DFT results

Within PBE, trigonal InGaAsSb in P3m1 is found to have a lattice constant a of 4.372 Å and a lattice constant c of 14.46 Å.
A neutral S vacancy defect (next to 2 Nb and 1 W) in a sheet of NbW2S6 (27-atom cell) was studied in r2SCAN (remark: doubtful), where its work function equals 5.98 eV.
A freestanding sheet of NbMoS2Se2 was studied in PBEsol (remark: doubtful), where its density of states within about 0.4 eV of the Fermi level equals 0.499 states/eV per atom.
Ti4Co4Sb3As in P-43m was studied in PBEsol, where its transverse speed of sound in a polycrystal equals 3.354 km/s and its elastic Debye temperature equals 442.6 K.
cristobalite-type GeO2(001) in P4_12_12 (5.5 Å film) was studied in LAK (remark: doubtful: it includes the strain energy of another functional's geometry), where its surface energy equals 1.70 J/m².
Within MACE-MPA-0 (machine-learned potential), monoclinic HfTiO4(001) in P2_1 (5.0 Å film) is found to have a surface energy of 2.13 J/m².
orthorhombic W2MoSi6(001) in Immm (9.7 Å film) was studied in PBE, where its work function equals 4.89 eV.
Within PET-OMat-S+D3(BJ) (machine-learned potential), orthorhombic TaNbSb2(010) in Imm2 (7.5 Å film) is found to have a surface energy of 2.18 J/m².
Within PBE, hexagonal Rb6PAs(11-20) in P-6m2 (9.2 Å film) (remark: doubtful) is found to have a work function of 2.33 eV.
Within PBE, a Pb-on-Al substitution (site 2 of 2) in D022 NbAl3 (1 in 27) (remark: doubtful: the average over energy may be far from the value at the Fermi level itself, and can even change the other way) is found to have a density of states within about 0.4 eV of the Fermi level of 0.165 states/eV per atom.
When SnO2 (P42/mnm) is measured, the volume is 11.97 Å³/atom (diffraction). rutile SnO2 in P42/mnm was studied in AM05, where its volume equals 12.6 Å³ per atom.
C40 MoSi2(11-20) (8.4 Å film) was studied in HSE06, where its calculated band gap equals 0.00 eV.